{"formula": "Mo3S4Se2", "case": "2D slab, +0.5% in-plane biaxial strain", "xc": "LDA", "remark": "without LO-TO splitting", "highest phonon wavenumber at q = 0 (without LO–TO splitting) [1/cm]": 455}
{"formula": "LiH2AlCO5", "sg": "Imma", "xc": "PBE+D3(BJ)", "conduction-band effective mass [m_0]": 2.00}
{"formula": "AuPd", "sg": "R-3m", "case": "+1.2% uniaxial deformation along [1-100]", "xc": "r2SCAN", "theoretical electronic band gap [eV]": 0.00}
{"formula": "Si2AsP", "case": "2D slab, -2% in-plane biaxial strain", "xc": "GLLB-SC", "theoretical electronic band gap [eV]": 2.82}
{"formula": "rhombohedral GeTe", "case": "-1.5% (11-20) biaxial strain", "xc": "SevenNet-0 (machine-learned potential)", "lowest zone-center optical phonon frequency (negative if imaginary) [1/cm]": 73.99}
{"formula": "SiCl3", "sg": "C2/m", "case": "+6.75% shear strain between [010] and [100]", "xc": "rev-vdW-DF2", "lowest zone-center optical phonon frequency (negative if imaginary) [1/cm]": 26.62}
{"formula": "Sc2GaN3", "sg": "P-3m1", "case": "on the lattice of Sc2AlN3", "xc": "PBE", "bulk elastic modulus [GPa]": 236}
{"formula": "rock-salt ZrN", "sg": "Fm-3m", "xc": "revPBE", "volume [Å3/atom]": 12.2, "measured": "volume = 11.99 Å³/atom (diffraction)"}